Calculated properties

Q: What does GGA-PBEsol give for CrAg4 (space group P-1)?
A: The density of states within about 0.4 eV of the Fermi level is 0.449 states/eV per atom and the largest spin moment on one atom is 3.670 μB.

Task: estimate the EAM (force field) result for Co4Ni3Pt (space group P2/m).
Answer: shear modulus (Hill average) 64.05 GPa, Young's modulus (Hill average) 172.2 GPa, Poisson's ratio (Hill average) 0.344, longitudinal speed of sound in a polycrystal 4.935 km/s, transverse speed of sound in a polycrystal 2.405 km/s and elastic Debye temperature 357.7 K

Q: What does r2SCAN+D3(BJ) give for C2H18CdN2O12S2 (space group P-1) (+0.8% biaxial strain in the (001) plane)?
A: The mean electron mass is 0.82 electron masses.

Task: estimate the rVV10 result for Ta3W2CN4 (space group P3m1).
Answer: energy of formation -0.68 eV per atom

Q: What does r2SCAN meta-GGA give for CuTiO3 (copper titanate) (space group Pnma)?
A: The largest spin moment on one atom is 0.642 μB.

In experiments on MoB2 (P6/mmm), the volume is 8.36 Å³/atom (diffraction).
Task: estimate the DFT-LDA result for alpha-MoB2 (space group P6/mmm).
Answer: volume 8.4 Å³ per atom

Task: estimate the MACE-MPA-0 (machine-learned potential) result for FeZn6 (space group Fm-3m).
Answer: lowest optical phonon at the zone centre (negative if imaginary) 56.66 cm⁻¹

Q: What does WC give for LiLa2AgO2S2 (space group P-4m2)?
A: The calculated smallest direct gap is 2.140 eV.